Computed values

Experiment gives unstrained CuNbO3 (C2/m) a smallest direct gap of 2.09 eV (powder, diffuse reflectance). DD-r2SCANH predicts that CuNbO3 (space group #12) (+4.5% uniaxial strain along [100]) has a calculated minimum direct energy gap of 2.580 eV.
HSE06 gives NaAlS2 (space group P-3m1) a calculated minimum direct energy gap of 4.268 eV and a harmonic average of the effective mass of holes over crystal directions of 0.707 m0.
HSE06 predicts that W2MoSe4Te2 (space group #187) has a calculated minimum direct energy gap of 1.285 eV.
evGW0@r2SCAN gives Cs2NaLi2Br5 (space group #1) (+3% uniaxial strain along [100]) a calculated minimum direct energy gap of 7.086 eV.
HSE06 predicts that Zn2CdMg4STe6 (space group #8) has a calculated minimum direct energy gap of 2.224 eV.
HSE06 gives Sr4ZnCdGe4O2S12 (space group #81) a calculated minimum direct energy gap of 3.670 eV, a G_VRH of 20.84 GPa, a polycrystalline Young's modulus (Hill) of 54.08 GPa, an elastic tensor component C11 of 78.60 GPa, an elastic tensor component C12 of 34.30 GPa and an elastic tensor component C13 of 24.00 GPa.
HSE06 predicts that Fr3HF2 (space group P-3m1) has a calculated minimum direct energy gap of 3.983 eV, a G_VRH of 8.40 GPa, a polycrystalline Young's modulus (Hill) of 21.45 GPa, an elastic tensor component C11 of 26.59 GPa, an elastic tensor component C12 of 10.17 GPa and an elastic tensor component C13 of 11.48 GPa.
Experimentally, Ta2O5 (Amm2) has a band gap of 4.0 eV (powder, diffuse reflectance). evGW0@r2SCAN predicts that B-Ta2O5 (space group C2/c) has a calculated minimum direct energy gap of 5.150 eV.
DD-RSH-CAM gives C2F6Te (space group #11) a calculated minimum direct energy gap of 5.494 eV.
HISS+SOC predicts that Bi2O2Se (space group #139) (+1.5% shear strain between [001] and [100]) has a calculated minimum direct energy gap of 1.770 eV.
HSE06 predicts that ordered Sn0.8Ge0.2Te (space group #139) (-1.5% uniaxial strain along [001]) has a calculated minimum direct energy gap of 0.213 eV.
HSEsol+SOC gives SnZn4S3Se2 (space group Imm2) a calculated minimum direct energy gap of 1.795 eV.